ZrAuZn2 (Cmcm)
functional: r²SCAN
density of states within about 0.4 eV of the Fermi level: 0.435 states/eV per atom

WP2 (Cmc21), Sc substituting for W, 1 in 12
functional: r²SCAN+rVV10
remark: doubtful: it includes the strain energy of another functional's geometry
substitution energy: -0.9 eV

RbKZn₂P₂ (P3̄m1)
functional: r²SCAN+rVV10
hole mass (harmonic mean over directions): 0.221 m_e

ordered Zr₀.₂Ti₀.₈ (001) surface (I4/m), t_film = 8.3 Å
functional: optB88-vdW
remark: doubtful: it includes the strain energy of another functional's geometry
surface energy: 1.8 J/m2

Ni₂AgAl₃ (110) surface (P4/mmm), t_film = 10.2 Å
functional: mBEEF
work function: 4.8 eV

MgZn₃Cd₆S₂Te₈ (P1)
functional: GW (G0W0@PBEsol)
calculated band gap: 1.4 eV

Ba₂Ru₇O₁₈ (P1̄), phosphorus dopant on an oxygen site (P_{O}) (site 8 of 9), 1 out of 18
functional: r²SCAN
remark: doubtful
lattice constant a: 6.902 Å
lattice constant b: 7.167 Å
lattice constant c: 7.480 Å
mean distance from the doped site to its 2 nearest neighbours: 1.606 Å
change in volume per atom: -0.454 %

Ti₅Al₂CN₂ (R3̄m)
functional: r²SCAN
density of states within about 0.4 eV of the Fermi level: 0.427 states/eV per atom

Ir4Al3Sn3 (P2/m)
functional: PET-OMat-S (machine-learned potential)
volume: 18 Å³/atom

Ag₄SnBi (F4̄3m), antimony dopant on a bismuth site (Sb_{Bi}), 1 out of 4
functional: PBEsol
density of states within about 0.4 eV of the Fermi level: 0.320 states/eV per atom

Ti₂RuAu (P4/mmm)
functional: HSE06
calculated band gap: 0.0 eV

KAu₂PSe₄ (I222)
functional: SevenNet-l3i5 (machine-learned potential)
volume: 30 Å³/atom

LaZrSbO₆ (112̄0) surface (P312), t_film = 10.8 Å
functional: r²SCAN+D3(BJ)-ATM
electron affinity: 3.6 eV

Pd2B (Pnnm)
functional: BEEF-vdW
density of states within about 0.2 eV of the Fermi level: 0.281 states/eV per atom

Sc₃Ni₂Ga (P4/mmm)
functional: BEEF-vdW
density of states within about 0.2 eV of the Fermi level: 0.678 states/eV per atom

potassium uranate (001) surface (I4/mmm), t_film = 19.8 Å
functional: HSE12
calculated smallest direct gap: 4.657 eV

Bi3SbSe6 (P21/m)
functional: HSE06
calculated band gap: 1.2 eV

Co₂PtCu₄ (P1)
functional: optB88-vdW
remark: doubtful: it includes the strain energy of another functional's geometry
energy of formation: 0.1 eV/atom

HfIn₂ (P4/mmm), germanium dopant on an indium site (Ge_{In}), 1 out of 16
functional: PBEsol
density of states within about 0.4 eV of the Fermi level: 0.662 states/eV per atom

AuCu₅ (P6̄2m)
functional: r²SCAN
energy of formation: 0.0 eV/atom

YCo₂P₂ (P3̄m1), bismuth dopant on a phosphorus site (Bi_{P}), 1 out of 12
functional: HSE06
substitution energy: 2.9 eV

ScAlInTe₄ (Imma)
functional: BEEF-vdW
remark: doubtful: it includes the strain energy of another functional's geometry
energy of formation: -0.6 eV/atom

Rb₂MgCdF₆ (P4/mmm), neutral missing cadmium atom (v_{Cd}), 40 atoms per supercell
functional: r²SCAN
calculated gap between filled and empty levels: 0.000 eV

ordered Hf₀.₂₅Ti₀.₇₅O₂ (Cm), neutral missing oxygen atom (v_{O}) (site 1 of 8), 36 atoms per supercell
functional: DD-RSH-CAM
remark: doubtful
calculated widest gap near the Fermi level: 2.692 eV
net spin moment of the cell: 2 μB
largest spin moment on one atom: 0.868 μB

Sc₂Br₂Cl (C2/m), neutral interstitial lithium (Liᵢ), 30-atom simulation cell, with respect to the elemental phases
functional: HSE06+D3(BJ)
remark: doubtful: it includes the strain energy of another functional's geometry
defect formation energy: -0.2 eV

Ba₅ZnIn₂ (010) surface (Pbam), t_film = 7.1 Å
functional: SevenNet-0 (machine-learned potential)
surface energy: 0.1 J/m2

Mn₂RuC₆N₆ (P3̄1m), neutral ruthenium-on-manganese antisite (Ru_{Mn}), 30-atom simulation cell, with respect to the elemental phases
functional: r²SCAN+rVV10
remark: doubtful: it includes the strain energy of another functional's geometry
defect formation energy: 3.4 eV

monoclinic germanium oxide (001) surface (P2₁/c), t_film = 9.6 Å
functional: HISS
calculated smallest direct gap: 5.080 eV
observed: bulk GeO2 (rutile, P42/mnm): band gap = 4.68 eV (10 K, optical absorption)

In₇Sn₂ (P3̄1m), antimony dopant on a tin site (Sb_{Sn}), 1 out of 6
functional: HSE06
density of states within about 0.4 eV of the Fermi level: 0.438 states/eV per atom

B2 PdAl (Pm3̄m), copper dopant on an aluminum site (Cu_{Al}), 1 out of 16
functional: r²SCAN
density of states within about 0.4 eV of the Fermi level: 0.310 states/eV per atom

SrCa₂WN₄ (Pmn2₁), neutral missing strontium atom (v_{Sr}), 32-atom simulation cell, with respect to the elemental phases
functional: HSE06
remark: doubtful: it includes the strain energy of another functional's geometry
defect formation energy: 6.4 eV

CsO₃Br (112̄0) surface (R3m), t_film = 6.4 Å
functional: PBEsol+D3
electron affinity: 1.3 eV